Simulation summary

| Formula | Symmetry | Case | measured | Method | Remark | Result |
|---|---|---|---|---|---|---|
| BaCu2 | #227 | - | - | DFT-r2SCAN | - | density of states within about 0.2 eV of the Fermi energy 0.331 states/eV per atom; ħω_p (directional average) 2.490 eV; direction-averaged resistivity scaling figure of merit (ρ0λ) 32.39 10⁻¹⁶ Ω m² |
| AuAsTe | #8 | - | - | r2SCAN+D3(BJ) | - | density of states within about 0.2 eV of the Fermi energy 0.311 states/eV per atom |
| Ni3InSnSe2 | #166 | - | - | PET-OMat-S (machine-learned potential) | - | bulk modulus B 78 GPa |
| La2Pd2SnAs | #187 | - | - | rev-vdW-DF2 | - | computed band gap 0.0 eV |
| Mn3FeAl4 | #123 | - | - | PBEsol+SOC | - | density of states within about 0.2 eV of the Fermi energy 0.745 states/eV per atom; highest spin moment of any atom 2.016 Bohr magnetons; maximum absolute m_orb over all atomic sites 0.049 Bohr magnetons |
| SiGe | #186 | biaxial ε∥ = -0.5%, (10-10) plane | Si0.5Ge0.5 (diamond-type random alloy, Fd-3m): highest zone-centre phonon 490 cm⁻¹ (film, 300 K, Raman scattering) | Tersoff (force field) | without LO-TO splitting | highest-frequency Γ mode without LO–TO splitting 452 1/cm |
| SrCuTeF | #129 | uniaxially strained by -1.2% along [100] | - | r2SCANh | - | computed lowest direct band-gap energy E_dir 2.501 eV |
| Fe3Ge | #225 | - | - | CHGNet 0.3.0 (machine-learned potential) | without LO-TO splitting | highest-frequency Γ mode without LO–TO splitting 123 1/cm |